Calculated properties

## Al8NiCu3 in Pm-3m, #221
r2SCAN+rVV10 results
remark: doubtful
N(E) within ~0.4 eV of E_F: 0.269 states/eV per atom

## GaZnYMg in F-43m, #216
LDA results
formation energy per atom: -0.42 eV per atom

## Ga2InBP4 in R3m, #160, -0.5% biaxial strain in the (0001) plane
evGW0@r2SCAN results
theoretical E_g (direct): 0.989 eV

## PtSr3Ba2 in C2/m, #12
GGA-PBEsol results
remark: doubtful: it relaxed to a cell whose proportions differ from the given one's by over 8%
atomic volume: 47.2 Å3/atom

## PtBaAs2 in P2/m, #10
HSE results
remark: without LO-TO splitting
top zone-centre optical mode: 228 cm^-1

## B4P3Sb in P3m1, +1% uniaxial strain along [1-100]
r²SCAN results
lattice parameter a: 3.345 Å
unit cell dimension c: 11.05 Å
mass density: 4.023 g/cm3
mean NN distance: 1.998 Å
minimum first-shell distance around Sb: 2.134 Å
longest Sb bond length in the first coordination shell: 2.290 Å

## ordered In0.75Ga0.25Se in Cmcm, #63
SevenNet-0 (machine-learned potential) results
remark: without LO-TO splitting
top zone-centre optical mode: 234 cm^-1

## Ta2Ba2O7 in Imma, #74, +3.6% shear strain between [001] and [010]
HSE results
theoretical E_g (direct): 4.703 eV
E_strained − E_unstrained: 6.060 meV atom⁻¹
σ_shear: 3.655 GPa

## CsAg2RhF6 in R-3, +1.6% uniaxial strain along [11-20]
r²SCAN results
theoretical electronic band gap: 2.25 eV

## 1T-NbTe2 in P-3m1, at 0.5 GPa
r2SCAN+D3(BJ) results
remark: without LO-TO splitting
top zone-centre optical mode: 266 cm^-1
observed: NbTe2 (monoclinic distorted 1T, C2/m) at ambient pressure: highest zone-centre phonon = 254.1 cm⁻¹ (Raman spectroscopy)

## HfYN in P-6m2, #187
r2SCAN+SOC results
N(E) within ~0.2 eV of E_F: 0.412 states/eV per atom

## ordered HfS1.5Te0.5 in Pm, #6
optB88-vdW results
N(E) within ~0.2 eV of E_F: 0.070 states/eV per atom